DFT results

When RhIn$_3$ in P4$_2$/mnm, tetragonal is calculated with DFT-r2SCAN, the energy of formation is -0.39 eV per atom.

When LaReSi in P4/nmm, tetragonal is calculated with DFT-r2SCAN, the energy of formation is -0.43 eV per atom.

We ran DFT-r2SCAN on Rh3Ga3Ge4 in Im-3m and found that its energy of formation is -0.45 eV per atom.

We ran DFT-r2SCAN on Sr$_2$Cu$_2$O$_5$ in P4/mmm, tetragonal and found that its energy of formation is -1.74 eV per atom.

We ran r2SCAN+rVV10 on Au$_3$NbTe$_4$ in P$\bar{4}$3m, cubic and found that its energy of formation is -0.24 eV per atom.

We ran DFT-r2SCAN on Th2SbO2 in I4/mmm and found that its energy of formation is -2.94 eV per atom.

We ran DFT-r2SCAN on NdPO$_4$ in I4$_1$/amd, tetragonal and found that its energy of formation is -3.24 eV per atom. Experiment gives NdPO4 (monazite, P21/c) a formation enthalpy of -1965 kJ/mol, or -3.394 eV/atom (powder, 298.15 K, high temperature drop solution calorimetry).

We ran r2SCAN+rVV10 on CaSnAs2 in I4/mcm and found that its energy of formation is -0.68 eV per atom.